{"compound": "(11-20) trigonal C1 Nb1 V1 surface", "space_group": "No. 156", "system": "7.5 Å thin film", "method": "WC", "calculated band-gap energy [eV]": 0.00}
{"compound": "Li4Ag2BiSb", "space_group": "P-4m2", "method": "DFT (PBE)", "calculated band-gap energy [eV]": 0.00}
{"compound": "(100) tetragonal B1 O4 Sb1 surface", "space_group": "No. 82", "system": "12.0 Å thin film", "method": "DFT (PBEsol)", "calculated band-gap energy [eV]": 2.29}
{"compound": "cubic Cs1 H6 K1 Rb1 Sc1", "space_group": "No. 216", "method": "hybrid DFT (HSE06)", "calculated band-gap energy [eV]": 4.31}
{"compound": "(11-20) wurtzite InN surface", "space_group": "No. 186", "system": "5.3 Å thin film", "method": "RPBE", "calculated band-gap energy [eV]": 0.47, "measured": "bulk InN (P63mc): band gap = 0.7 eV (approximate)"}
{"compound": "monoclinic ordered InSe0.75S0.25", "space_group": "No. 6", "system": "sheet, number of layers: 1", "method": "r2SCAN+D3(BJ)", "calculated band-gap energy [eV]": 2.09}
{"compound": "BaAl4", "space_group": "I4/mmm", "method": "DFT (r2SCAN)", "calculated band-gap energy [eV]": 0.00}
{"compound": "monoclinic Hf2 O16 Sn1 Ti4 Zr1", "space_group": "No. 5", "method": "B3LYP+D3(BJ)", "calculated band-gap energy [eV]": 4.65}
{"compound": "(110) rock-salt CaTe surface", "space_group": "No. 225", "system": "11.1 Å thin film", "method": "hybrid DFT (HSE06)", "calculated band-gap energy [eV]": 2.09, "measured": "bulk CaTe (Fm-3m): optical gap = 4.1 eV"}
{"compound": "YScGaN3", "space_group": "Imm2", "method": "vdW-DF-C09", "calculated band-gap energy [eV]": 0.87}
{"compound": "In3Al2GaSe6", "system": "sheet", "method": "revPBE+D3(BJ)", "calculated band-gap energy [eV]": 2.03}
{"compound": "monoclinic Ga6 S5 Se1", "space_group": "No. 8", "method": "PBE0@PBE", "calculated band-gap energy [eV]": 2.78}
{"compound": "PbF2", "space_group": "Fm-3m", "method": "PW91", "calculated band-gap energy [eV]": 4.44, "measured": "band gap = 5.0 eV (cubic)"}
{"compound": "monoclinic ordered Sn0.5Si0.5O2", "space_group": "No. 4", "method": "HSE06@PBE", "calculated band-gap energy [eV]": 4.20}
{"compound": "CaAlAs", "space_group": "P3m1", "system": "(11-20) surface, 4.0 Å film", "method": "DFT (r2SCAN)", "calculated band-gap energy [eV]": 0.77}
{"compound": "CdZn5O6", "space_group": "P3m1", "method": "hybrid DFT (HSE06)", "calculated band-gap energy [eV]": 1.71}